Within HSE, InHf$_{9}$TaO$_{21}$ (space group P$\bar{1}$, #2) is found to have a calculated band-gap energy of 2.1 eV. Mn$_{2}$SiO$_{5}$ (space group Pnnm, #58) was studied in r²SCAN, where its density equals 3.76 g cm⁻³, its energy relative to competing phases equals 30 meV/atom and its E$_{coh}$ equals 5.57 eV atom⁻¹. Within r²SCAN, V$_{2}$O$_{5}$ (vanadium(V) oxide) (space group P4/n, #85) is found to have an electron Fröhlich coupling constant α of 2.75, a Fröhlich polaron binding energy for electrons of 224.6 meV, a Fröhlich polaron mass for electrons of 3.799 m_e, a Fröhlich coupling constant for holes of 4.39, a large hole polaron binding energy of 376.5 meV and a hole large-polaron effective mass of 15.278 m_e. Within r²SCAN, ordered Na$_{0.5}$Li$_{0.5}$Zr$_{2}$N$_{3}$ (space group P3$_{1}$12, #151) is found to have a ΔE$_{f}$ of -1.6 eV atom⁻¹. Within r²SCAN, La3GdW6O23S (space group P1) is found to have a volume per atom of 15 Å3/atom. Ca$_{2}$PbSnSi$_{2}$O$_{10}$ (space group P2$_{1}$, #4) was studied in r²SCAN, where its ΔE$_{f}$ equals -2.5 eV atom⁻¹. The (100) surface plane of Ti$_{11}$IrO$_{24}$ (space group C2, #5) (on: cation) was studied in r2SCAN+U, where its adsorption energy of CO at a cation site equals -0.34 eV and its adsorption energy of H$_{2}$O at a cation site equals -0.82 eV. Tl$_{3}$AsO$_{3}$ (space group R3m, #160) was studied in r2SCAN+rVV10, where its magnetic moment per atom equals 0.0 μB/atom. brianite (Na$_{2}$CaMg(PO$_{4}$)$_{2}$) was studied in r²SCAN, where its volume per atom equals 11 Å3/atom. As measured, it has a volume of 11.32 Å³/atom (diffraction). Within r²SCAN, the (210) surface plane of ordered ScHf$_{0.75}$Zr$_{0.25}$Fe$_{4}$ (space group P$\bar{4}$3m, #215) is found to have an E$_{surf}$ of 2.5 J/m2. Within r²SCAN, LiSi2N3 (space group Pbcn) is found to have a calculated min. direct gap of 5.90 eV. ordered Ge$_{0.125}$Si$_{0.875}$ (space group P6$_{3}$mc, #186) was studied in HSE, where its calculated band-gap energy equals 0.8 eV.